Computed values

[r²SCAN] monoclinic GaTe: heat of formation = -0.44 eV atom⁻¹ [expt.: formation enthalpy = -78 kJ/mol (298 K, calorimetry)]
[r²SCAN] Pt2Mg2SbTe (P-4m2): compression modulus = 101 GPa
[r²SCAN] VNbO4 (Cmmm): heat of formation = -2.79 eV atom⁻¹
[r²SCAN] SrSiN2 (C2/c): donor level depth E_C − E_D (hydrogenic model) = 64.45 meV, donor Bohr radius = 8.6 Å, ε_static (point-charge screening) = 13.1
[r²SCAN+rVV10] InMoO2 (P21/m): ρ_calc = 7.52 g/cc, ΔE vs. competing phases = 34 meV atom⁻¹, cohesive energy of the solid = 5.17 eV atom⁻¹, Fermi-level density of states = 0.21 per eV per atom
[r²SCAN] high-temperature LaBO3: surface energy weighted by Wulff facet area fractions = 0.68 J/m2, fractional area of the dominant set of symmetry-equivalent faces on the Wulff polyhedron = 57 %, equilibrium crystal shape (ECS) flatness = 1.35, elongation of the equilibrium morphology = 1.09, equilibrium crystal shape (ECS) sphericity Ψ = 0.82, nanoparticle formation energy (size 5 nm) = -3.247 eV atom⁻¹
[r²SCAN] VTlO3 (C2/c): heat of formation = -2.10 eV atom⁻¹
[HSE] alpha-PbO2-type GeO2: calculated E_g = 3.89 eV [expt.: GeO2 (rutile, P42/mnm): band gap = 4.68 eV (10 K, optical absorption)]